At the GGA-PBEsol level, La24Al7RhO48 (Cm) shows an average volume per atom of 15.3 Å^3/atom. According to r2SCAN+rVV10, ZnGa2TiN4 (I-42m) has an average volume per atom of 11.6 Å^3/atom. Measurements on SrCuSn2 (Cmcm) find a volume of 25.24 Å³/atom (diffraction). According to r²SCAN, SrCuSn2 (Cmcm) has an average volume per atom of 25.5 Å^3/atom. At the r²SCAN level, ScTa5C5 (C2/m) shows an average volume per atom of 12.1 Å^3/atom. In the lab, Nd (P63/mmc) shows a volume of 34.18 Å³/atom (diffraction). According to r²SCAN, fcc Nd (Fm-3m) has an average volume per atom of 35.5 Å^3/atom. At the r²SCAN level, ScZr3N2 (P63/mmc) shows an average volume per atom of 16.2 Å^3/atom. According to r2SCAN+rVV10, AuSb (Pmma) has an average volume per atom of 22.3 Å^3/atom. In the lab, TiTe2 (P-3m1) shows a volume of 26.76 Å³/atom (diffraction). At the optB86b-vdW level, CdI2-type TiTe2 shows an average volume per atom of 26.5 Å^3/atom.